Computed values

crystal & space group & system & functional & remark & result & lab value \\
\hline
chalcopyrite-type zinc silicon phosphide & - & -1.6% biaxial strain parallel to (110) & GLLB-SC & - & calculated smallest valence-to-conduction band gap at the same k-point 1.966 eV & unstrained ZnSiP2 (chalcopyrite, I-42d): smallest direct gap 2.98 eV (A transition, pseudodirect material) \\
trigonal ClH$_{2}$I$_{3}$ScY & P3m1 & - & rVV10 & - & calculated smallest valence-to-conduction band gap at the same k-point 1.964 eV & - \\
3R-molybdenum disulfide & R3m & +6.75% shear, axes [11-20] and [0001] & r²SCAN+D3(BJ) & - & calculated smallest valence-to-conduction band gap at the same k-point 1.784 eV & - \\
monoclinic gallium antimonate & C2/m & +2.25% shear, axes [010] and [001] & MVS & - & calculated smallest valence-to-conduction band gap at the same k-point 2.810 eV & - \\
Na4Ag2I5Cl & C2/m & - & HSE06 & - & calculated smallest valence-to-conduction band gap at the same k-point 3.558 eV; direction-averaged hole mass m$_{h}$ (harmonic mean) 0.691 mₑ & - \\
trigonal MgPbS$_{3}$Sn & P3m1 & - & LDA & doubtful: the gap is so narrow that the bands may be crossed or inverted & calculated smallest valence-to-conduction band gap at the same k-point 0.420 eV & - \\
trigonal BrCaO$_{6}$Rh & P312 & +2.4% biaxial strain parallel to (0001) & r2SCAN & - & calculated smallest valence-to-conduction band gap at the same k-point 0.845 eV & - \\
orthorhombic Pb$_{2}$S$_{2}$SeZn & Cmc2$_{1}$ & -1% biaxial strain parallel to (001) & N12-SX & - & calculated smallest valence-to-conduction band gap at the same k-point 2.308 eV & - \\
orthorhombic C$_{5}$H$_{5}$Br$_{2}$N & Pca2$_{1}$ & under 6 GPa & GW (G0W0@r²SCAN) & - & calculated smallest valence-to-conduction band gap at the same k-point 4.202 eV & - \\
zircon-type lutetium orthovanadate & I4$_{1}$/amd & under uniaxial strain of -1% in the [110] direction & HSE06 & - & calculated smallest valence-to-conduction band gap at the same k-point 4.442 eV & LuVO4 (I41/amd): optical gap 3.76 eV (at an unstated temperature, by optical absorption, on a single crystal) \\
monoclinic CH$_{7}$P$_{7}$O$_{4}$ & Pc & - & HSE06+D3(BJ) & - & calculated smallest valence-to-conduction band gap at the same k-point 2.386 eV & - \\
triclinic C$_{12}$H$_{12}$Cl$_{4}$N$_{2}$Pt & P-1 & - & PBEsol & - & calculated smallest valence-to-conduction band gap at the same k-point 0.859 eV & - \\
monoclinic C$_{5}$RuSe$_{5}$ & C2/c & under 4 GPa & M08-SO & - & calculated smallest valence-to-conduction band gap at the same k-point 3.626 eV & - \\
hexagonal AlLaOSi & P6$_{3}$mc & under 2.5 GPa & r2SCAN & - & calculated smallest valence-to-conduction band gap at the same k-point 1.180 eV & - \\
monoclinic Ga$_{4}$In$_{2}$S$_{3}$Se$_{2}$Te & Cm & +3% shear, axes [010] and [001] & rMS-RPBEl & - & calculated smallest valence-to-conduction band gap at the same k-point 1.482 eV & - \\
monoclinic SSc$_{2}$SeTe & Pm & - & HSE06+D3(BJ) & - & calculated smallest valence-to-conduction band gap at the same k-point 1.085 eV; direction-averaged hole mass m$_{h}$ (harmonic mean) 0.397 mₑ & - \\
BrN3Pb & P2_1/m, monoclinic & in the PbN3Cl lattice & evGW0@PBEsol & - & calculated smallest valence-to-conduction band gap at the same k-point 4.224 eV; median optical transition energy 6.714 eV & - \\
orthorhombic O$_{6}$Sb$_{2}$Se & Ccce & - & WC & - & calculated smallest valence-to-conduction band gap at the same k-point 1.406 eV & - \\
monoclinic C$_{2}$H$_{6}$Zn & P2$_{1}$/c & under 4 GPa & HSE12s & - & calculated smallest valence-to-conduction band gap at the same k-point 5.689 eV & - \\
monoclinic Bi$_{2}$Sb$_{2}$Sc$_{2}$Te$_{9}$ & Cm & - & HSE06+D3(BJ) & - & calculated smallest valence-to-conduction band gap at the same k-point 1.166 eV & - \\
wurtzite AlP & P63mc & -2.25% biaxial strain in the (0001) plane, other dimensions held & HSE06 & - & calculated smallest valence-to-conduction band gap at the same k-point 3.592 eV & unstrained AlP (zincblende, F-43m): smallest direct gap 3.62 eV (298 K) \\
Ga3N2P & Cmc21 & - & evGW0@PBEsol & - & calculated smallest valence-to-conduction band gap at the same k-point 2.863 eV & - \\
Ge2Te5 & C2/m & - & r²SCAN0 & - & calculated smallest valence-to-conduction band gap at the same k-point 1.315 eV & - \\
monoclinic C$_{7}$H$_{11}$NO$_{4}$ & P2$_{1}$ & under 1 GPa & DD-r²SCANH & - & calculated smallest valence-to-conduction band gap at the same k-point 8.438 eV & - \\